## Fe3Co2Ni3 [P4mm]
SevenNet-l3i5 (machine-learned potential) results
volume: 10.7 Å³/atom

## Hf2TiSiC4 [P3m1, No. 156]
HSE06 hybrid DFT results
volume: 13.8 Å³/atom

## scandium aluminum indium selenide Sc2AlInSe6 [Cm, No. 8]
rev-vdW-DF2 results
volume: 24.6 Å³/atom

## Ta-Nb-Mo-Mn compound TaNbMoMn [P4mm, No. 99]
PET-OMat-S (machine-learned potential) results
volume: 15.7 Å³/atom

## iron nickel arsenide Fe2NiAs [I4/mmm, No. 139]
PET-OMat-S (machine-learned potential) results
volume: 12.2 Å³/atom

## Sc-Hf-Ag compound ScHfAg [Pnma, No. 62]
PET-OMAD-S (machine-learned potential) results
volume: 20.2 Å³/atom

## alpha-tin monoxide [P4/nmm, No. 129]
DFT-LDA results
volume: 16.7 Å³/atom
lab value: volume = 18.13 Å³/atom (296 K, diffraction)

## Hf-Li-Hg compound HfLi4Hg [C2/m, No. 12]
MACE-MPA-0 (machine-learned potential) results
volume: 18.9 Å³/atom

## ZrFeNiPd3 [R3m]
EAM (force field) results
volume: 15.0 Å³/atom

## ordered W0.625Mo0.375 [R32, No. 155]
DFT (PBEsol) results
volume: 15.8 Å³/atom

## Ti-Au compound Ti2Au3 [I4/mmm, No. 139]
EAM (force field) results
remark: doubtful: it relaxed to a cell whose proportions differ from the given one's by over 8%
volume: 17.9 Å³/atom

## CoPt2Ni4 [R3m]
DFT (PBEsol) results
volume: 12.1 Å³/atom

## hafnium zirconium ruthenium sulfide Hf3Zr3RuS [P1, No. 1]
r2SCAN meta-GGA results
volume: 20.6 Å³/atom

## lanthanum platinum silicide LaPt4Si [Cmmm, No. 65]
DFT (PBEsol) results
volume: 17.6 Å³/atom

## magnesium silver iodide MgAg2I4 [I-42m, No. 121]
HSE06 hybrid DFT results
volume: 39.3 Å³/atom

## ScPt5Si [P4/mmm]
r2SCAN+rVV10 results
volume: 15.5 Å³/atom

## BeNa2SiSe4 [I-4, No. 82]
r2SCAN meta-GGA results
volume: 23.5 Å³/atom

## Ru-Co-Cu compound RuCoCu2 [P4/mmm, No. 123]
DFT (PBEsol) results
volume: 11.8 Å³/atom

## indium rhodium oxide InRhO3 [Pnma, No. 62]
SevenNet-l3i5+D3(BJ) (machine-learned potential) results
volume: 11.4 Å³/atom

## Sc2FeSi2 [C2/m]
r2SCAN meta-GGA results
volume: 16.1 Å³/atom

## uranium rhodium germanide URh2Ge2 [P4/nmm, No. 129]
PET-OMat-S (machine-learned potential) results
remark: not the ground state
volume: 17.8 Å³/atom

## barium silver copper antimonide BaAgCuSb2 [P4/nmm, No. 129]
DFT (PBEsol) results
volume: 24.2 Å³/atom

## MgBrAt [C2/m]
r2SCAN+D3(BJ) results
volume: 32.3 Å³/atom

## scandium hafnium titanium nitride Sc6Hf3TiN8 [Cm, No. 8]
HSE06 hybrid DFT results
volume: 12.6 Å³/atom

## Zr4FeCo3 [I4/mmm]
MACE-MPA-0 (machine-learned potential) results
volume: 16.2 Å³/atom

## ZrTiGe2O8 [I-4]
HSE06 hybrid DFT results
volume: 9.9 Å³/atom

## InGa4As2Sb3 [R3m]
DFT (PBEsol) results
volume: 27.3 Å³/atom

## Ru-Ir-Ga compound RuIr5Ga4 [P4/mmm, No. 123]
DFT (PBEsol) results
volume: 13.8 Å³/atom

## LiInSi2O6 pyroxene
HSE06 hybrid DFT results
volume: 11.3 Å³/atom
lab value: volume = 11.19 Å³/atom (diffraction)

## HfP2O6Cl2 [P-3m1, No. 164]
SCAN+rVV10 results
volume: 15.4 Å³/atom

## Bi2SSe2 [Cm, No. 8]
rVV10 results
volume: 28.9 Å³/atom

## EuGa2Al2 [I4/mmm]
DFT (PBEsol) results
volume: 19.4 Å³/atom